Computed values

cubic aluminium phosphide, +3.6% uniaxial strain parallel to [111] | LC-ωPBE | calculated energy band gap: 6.62 eV; vs expt.: unstrained AlP (zincblende, F-43m): band gap 2.42 eV (300 K, indirect)
LaNbO4 (space group I41/a), -0.8% biaxial strain in the (001) plane | HISS | volume per atom: 13.8 Å^3/atom; vs expt.: unstrained LaNbO4 (C2/c): volume 13.85 Å³/atom (diffraction)
Li$_{2}$SnGeSe$_{4}$ (space group #8) | r2SCAN | ω$_{max}$(Γ) of the simulation cell: 340.9 1/cm
NiGaO3 (space group P63/mmc), +0.5% biaxial strain in the (11-20) plane | HSE06 | total magnetic moment per atom: 0.20 μ_B/atom
GaAlSb2 (space group P21/m) | PBEsol | Hill-averaged shear modulus G$_{H}$: 26.44 GPa | VRH Young's modulus: 67.48 GPa | Poisson's ratio from the Hill-averaged bulk and shear moduli: 0.276 | Vickers hardness H$_{V}$ from an empirical formula: 3.992 GPa | longitudinal acoustic velocity (polycrystalline average): 4.205 km s⁻¹ | transverse wave speed c$_{T}$ in a polycrystalline solid: 2.339 km s⁻¹; vs expt.: Al0.5Ga0.5Sb (alloy, F-43m): Knoop hardness 335 kgf/mm² (polycrystal)
HfSnGe2O8 (space group Imm2) | r2SCAN | lattice constant a: 6.504 angstrom | b-axis length: 6.560 angstrom | unit-cell parameter c: 6.110 angstrom | ρ: 7.268 g/cm^3 | average nearest-neighbor distance: 1.908 angstrom
GeSiC (space group #156), -2% uniaxial strain parallel to [0001] | mBEEF | electronic DOS in a window of about ±0.2 eV centered on the Fermi energy: 0.166 states/eV per atom
ScIn$_{2}$N$_{3}$ (space group #71) | r2SCAN | conduction-band effective mass: 0.15 m0
BaYAu2 (space group P4/mmm) | PBEsol (remark: without LO-TO splitting) | top zone-centre optical mode: 145 1/cm
RuAs$_{4}$ (space group #2) | SevenNet-l3i5 (machine-learned potential) | Hill-averaged shear modulus G$_{H}$: 32.64 GPa | VRH Young's modulus: 88.91 GPa | ω$_{max}$(Γ) of the simulation cell: 261.9 1/cm | Poisson's ratio from the Hill-averaged bulk and shear moduli: 0.362 | longitudinal acoustic velocity (polycrystalline average): 4.707 km s⁻¹ | transverse wave speed c$_{T}$ in a polycrystalline solid: 2.191 km s⁻¹
SrCa$_{2}$F$_{6}$ (space group #162) | HSE06 | calculated smallest direct gap: 8.847 eV
TaNbMoRh (space group #216) | PBEsol (remark: without LO-TO splitting) | top zone-centre optical mode: 226 1/cm
SrLaAgSe$_{3}$ (space group #63) | SevenNet-0 (machine-learned potential) | enthalpy of formation: -1.59 eV per atom
Hf$_{2}$AlC (space group #166) | WC | volume per atom: 16.3 Å^3/atom
NbMo$_{7}$ (space group #139) | PBEsol | room-temperature resistivity: 5.3 μΩ·cm
CaGeO3 perovskite (space group Pnma), -0.75% biaxial strain in the (100) plane | G0W0+BSE | refractive index at 589 nm including excitonic effects: 1.947
Ba$_{3}$Sb$_{2}$S$_{4}$Te$_{2}$ (space group #166) | HSE06 | calculated smallest direct gap: 0.950 eV | direction-averaged hole mass m$_{h}$ (harmonic mean): 1.418 m0
TiCo$_{2}$P$_{2}$ (space group #164) | r2SCAN | phonon-limited in-plane resistivity ρ$_{ab}$ at 300 K: 29.96 μΩ·cm | c-axis electron-phonon resistivity at 300 K: 24.58 μΩ·cm | e-ph coupling constant: 0.365 | electronic mean free path ℓ at 300 K: 4.671 nm
Ti$_{2}$HgI$_{3}$Br (space group #8) | revTPSS (remark: doubtful: it includes the strain energy of another functional's geometry) | enthalpy of formation: -0.77 eV per atom
NaTlSe$_{2}$ (space group #187) | PBEsol | frequency of the lowest Γ-point optical mode (negative values denote imaginary frequencies): 60.07 1/cm
HgGa4P4Se (space group R3m), +1.5% biaxial strain in the (0001) plane | HSE06 | frequency of the lowest Γ-point optical mode (negative values denote imaginary frequencies): 28.55 1/cm
HfTaGaC (space group #164), -1% biaxial strain parallel to (11$\bar{2}$0) | r2SCAN (remark: without LO-TO splitting) | top zone-centre optical mode: 659 1/cm
InAl$_{4}$PAs$_{4}$ (space group #160) | vdW-DF3-opt1 | enthalpy of formation: -0.44 eV per atom
Mg2ZnO3 (space group Immm), +1.6% uniaxial strain along [001] | r2SCAN | volume per atom: 9.5 Å^3/atom
VCuPd2 (space group P4/mmm) | LDA (VWN) (remark: doubtful: it includes the strain energy of another functional's geometry) | ΔH$_{mix}$ relative to VCu$_{3}$ (P4/mmm) and VPd$_{3}$ (P4/mmm): -76.35 meV per atom
Al$_{4}$NP$_{3}$ (space group #115) | SG4 | direction-averaged hole mass m$_{h}$ (harmonic mean): 0.366 m0 | Hill-averaged shear modulus G$_{H}$: 49.34 GPa | VRH Young's modulus: 127.9 GPa | elastic constant C$_{11}$: 187.9 GPa | elastic constant C$_{12}$: 60.79 GPa
Nb$_{2}$Zn (space group #129) | PET-OMAD-S (machine-learned potential) | enthalpy of formation: 0.05 eV per atom
GeSi$_{2}$ (space group #141) | SCAN | volume per atom: 20.7 Å^3/atom
Ga5As4Sb (space group Cm) | PBEsol | volume per atom: 23.8 Å^3/atom
TiCo$_{2}$Sn (space group #225), same cell size and shape as HfCo$_{2}$Sn | MACE-MPA-0 (machine-learned potential) (remark: without LO-TO splitting) | top zone-centre optical mode: 193 1/cm
Sc$_{2}$RuNi (space group #123) | HSE06 (remark: doubtful: it includes the strain energy of another functional's geometry) | enthalpy of formation: -0.71 eV per atom
HfMoGe$_{2}$ (space group #166) | PET-MAD-S 1.6 (machine-learned potential) | enthalpy of formation: -0.07 eV per atom